DFT results

Formula & Space group & System & Functional & Remark & Result & experiment \\
\hline
Cr2N2Ti3V & P-3m1, no. 164 & - & PET-OMat-S (machine-learned potential) & without LO-TO splitting & top optical phonon 610 cm-1 & - \\
orthorhombic Bi2Se3 & Pnma & +1.5% uniaxial strain along [010] & r2SCAN meta-GGA & - & lattice constant a 12.27 Å; lattice constant b 4.198 Å; lattice constant c 11.58 Å; density 7.295 g/cm³; mean distance to the nearest neighbour 2.772 Å; shortest distance from Se to its first shell of neighbours 2.712 Å & Bi2Se3 (Pnma): a = 11.83, b = 4.09, c = 11.62 Å (diffraction, on the paper's own axes); unstrained Bi2Se3 (hexagonal, R-3m): density = 7.5 g/cm³ (298 K) \\
C3F3BrN2S3 & P21/m & on the lattice of C3H3BrN2S3 & DFT-LDA & doubtful & hole mass (harmonic mean over directions) 1.940 m_e & - \\
Co2MgO3 & Cmmm, no. 65 & - & DFT (PBEsol) & - & volume 9.6 Å³/atom & - \\
CsGeIO6 & P312, no. 149 & - & DFT (PBEsol) & - & lowest optical phonon at the zone centre (negative if imaginary) 54.19 cm⁻¹; mean electronic relative permittivity 3.145; long-wavelength refractive index (mean over directions) 1.774 & - \\
C4H10O & P1 & at 1.5 GPa & r2SCAN+D3(BJ) & without LO-TO splitting & top optical phonon 3393 cm-1 & - \\
Co2Si6Ti & P-3m1, no. 164 & (11-20) biaxial strain, ε = -2% & TM & - & density of states within about 0.2 eV of the Fermi level 0.355 states/eV per atom & - \\
F6In2V & C2/m, no. 12 & ferromagnetic configuration & BLYP & - & net moment 0.11 μB/atom & - \\
CaAs & P-62m & -1% uniaxial strain along [0001] & MACE-MPA-0 (machine-learned potential) & - & volume 26.3 Å³/atom & unstrained CaAs (P-62m): volume = 26.39 Å³/atom (diffraction) \\
Al8PAs3Sb4 & C2 & -0.75% uniaxial strain along [010] & MACE-MPA-0 (machine-learned potential) & - & volume 25.8 Å³/atom & - \\
CoLaSn6 & P4/mmm, no. 123 & under 1.5 GPa pressure & r2SCAN meta-GGA & - & lattice constant a 4.427 Å; lattice constant c 10.49 Å; density 7.350 g/cm³; mean distance to the nearest neighbour 2.855 Å; shortest distance from Sn to its first shell of neighbours 2.691 Å; longest distance from Sn to its first shell of neighbours 3.463 Å & - \\
Al4InNP4 & R3m, no. 160 & - & PET-OMat-S (machine-learned potential) & without LO-TO splitting & top optical phonon 679 cm-1 & - \\